DFT results

perovskite potassium magnesium fluoride, neutral vacancy on the potassium sublattice, 40 atoms per supercell, pure elements as reference; DFT-r2SCAN; formation energy 7.33 eV
B2 RuZr (Pm-3m), (110) surface, 11.4 Å film; SevenNet-l3i5 (machine-learned potential); surface energy 1.86 J/m2
WMo3S4Te4 (P3m1), neutral W-on-Mo antisite (site 2 of 3), 36-atom cell; DFT-HSE06; theoretical gap between filled and empty levels 0.049 eV
rhombohedral indium(III) oxide, (0001) face, 9.6 Å thick film; DFT-PBE; theoretical band gap 1.58 eV [measured: bulk In2O3 (corundum (α), R-3c): optical gap 3.7 eV]
Cu1 Ge1 In1 O6 Sn1 (#146); DFT (LDA); density of states within about 0.4 eV of the Fermi level 0.125 states/eV per atom
MgZnO2 (P4/mmm), (110) surface, 10.7 Å film; SevenNet-l3i5 (machine-learned potential); surface energy 0.68 J/m2
C15 ZrV₂ (#227), tantalum substitutional on zirconium, substituted fraction x = 1/8; DFT (LDA) (remark: doubtful: it includes the strain energy of another functional's geometry); substitution energy -0.24 eV
Fe3 Y1 (#166); DFT (LDA); density of states within about 0.4 eV of the Fermi level 1.188 states/eV per atom; spin polarisation near the Fermi level -14.21 %; largest spin moment on one atom 1.755 μB [measured: ordered moment 1.77 μB (polycrystal, for Fe, 2 K, mean over Fe sites)]
Bi2 In1 Sb1 Te6 (#6), 2D sheet, 2 ML; PBE+D3 (remark: doubtful); ionization potential 5.13 eV
Hf1 Se6 Zr2, 2D sheet; r2SCAN+rVV10; ionization potential 5.83 eV
Cs1 I6 Pt1 Rb1 (#216); BLYP; bulk modulus 12 GPa
KLaTi2O6 (I-42m), (100) surface, 10.9 Å film; r2SCAN+rVV10; surface energy 1.27 J/m2